Calculated properties

MgCaSbI [R-3m] by rVV10 => harmonic mean of the directional hole effective masses 0.406 m_0, VRH shear modulus G 13.76 GPa, isotropic Young's modulus in the Voigt–Reuss–Hill (VRH) scheme 34.93 GPa, elastic constant C11 55.15 GPa, elastic constant C12 20.20 GPa
Ag5Rh [P4/mmm] by HSE06 => average volume per atom 17.1 Å³/atom
Ba2AgAs [R-3m] by vdW-DF3-opt1 => formation energy from the elements -0.71 eV atom⁻¹
Ga5P2As2Sb [Imm2] by PET-OMAD-S (machine-learned potential) => formation energy from the elements -0.28 eV atom⁻¹
WC-type ZrSe [P-6m2] by PBEsol => unit cell dimension a 3.530 angstrom, c 3.599 angstrom, density ρ 7.278 g/cc, average nearest-neighbor distance 2.719 angstrom, minimum nearest-neighbour distance for Zr 2.719 angstrom
VLiBeO4 [I-4] by PBEsol => VRH shear modulus G 39.33 GPa, isotropic Young's modulus in the Voigt–Reuss–Hill (VRH) scheme 96.58 GPa, elastic constant C11 100.5 GPa, elastic constant C12 28.71 GPa, elastic constant C13 42.84 GPa
PdY [Cmcm], under uniaxial strain of -1.2% in the [010] direction by OFR2 => average volume per atom 21.7 Å³/atom
PtSnGe [F-43m] by revTPSS => average volume per atom 20.0 Å³/atom
Li3H2F [P-3m1] by TASK => calculated min. direct gap 6.452 eV
ordered Sc0.75Ga0.25N [I4/mmm], at p = 2.5 GPa by r2SCAN => calculated band-gap energy 0.95 eV
Pd6WMg [P4/mmm] by HSE06 => calculated band-gap energy 0.00 eV
Sn2Pb3S5 [R-3m] by HSE06 => average volume per atom 25.8 Å³/atom
Sr4Sb2O [I4mm] by r2SCAN => bulk modulus 42 GPa
ordered Al2SnTe0.5S0.5 [I-4] by PBEsol (remark: without LO-TO splitting) => highest Γ-point phonon frequency 335 cm⁻¹
L21 GaFe2Ti by r2SCAN+SOC (remark: doubtful) => net magnetization 0.92 Bohr magnetons per atom
beryllium oxide [I4/m] by MS1 => average volume per atom 8.0 Å³/atom; vs experiment: BeO (P63mc): volume = 6.90 Å³/atom (diffraction)